Within EAM (force field), hexagonal Co2AgPd (P-6m2) (1 + 1 superlattice) is found to have a cell volume per atom of 14 Å^3/atom.

Within DFT-PBEsol, cubic AlSb (F-43m) is found to have a cell volume per atom of 29 Å^3/atom. When it is measured, the volume is 28.86 Å³/atom (diffraction).

orthorhombic InAl3As2P2 (Pmm2) (2 + 2 superlattice) was studied in DFT-PBEsol, where its cell volume per atom equals 23 Å^3/atom.

zinc-blende GaAs (F-43m) was studied in PBE+D4, where its cell volume per atom equals 23 Å^3/atom. Measurements on it find a volume of 22.59 Å³/atom (diffraction).